| Crystal | Space group | System | Theory | Remark | Volume [Å³ per atom] | observed |
|---|---|---|---|---|---|---|
| SrO | P63/mmc | started as wurtzite | DFT (LDA) | - | 19.4 | SrO (Fm-3m): volume 14.99 Å³/atom (diffraction) |
| Nb5ZrN6 | C2/m, No. 12 | - | DFT-PBEsol | - | 10.7 | - |
| WMoCSi | P3m1 | - | DFT-r2SCAN | - | 12.5 | - |
| PbSrTi2O6 | P4/mmm | - | PET-OMAD-S (machine-learned potential) | - | 11.9 | - |
| ordered TlTa0.5Nb0.5O3 | P4/mmm, No. 123 | +2% axial strain in the [110] direction | DFT-PBEsol | - | 13.3 | - |
| CaSrPI | Pmm2, No. 25 | P = 4.5 GPa | optB88-vdW | - | 36.3 | - |
| rock-salt VO | Fm-3m | - | RPBE | not the ground state; doubtful | 10.4 | volume 8.57 Å³/atom (diffraction) |
| Pb2SrHfO6 | Fm-3m | - | DFT-PBEsol | - | 16.2 | - |